Calculated properties

Ba2AgAuBi2 [P-3m1], 2 + 2 superlattice by PET-OMAD-S (machine-learned potential) → Hill shear modulus 22.96 GPa, VRH Young's modulus 57.43 GPa, VRH Poisson's ratio 0.251, longitudinal sound speed in the polycrystalline material 2.826 km/s, shear sound speed (polycrystalline) 1.630 km/s, Θ<sub>D</sub> (elastic) 169.8 K
tausonite (strontium titanium oxide) by WC → theoretical E<sub>gap</sub> 1.73 eV; vs experiment: band gap 3.25 eV (perovskite, ellipsometry)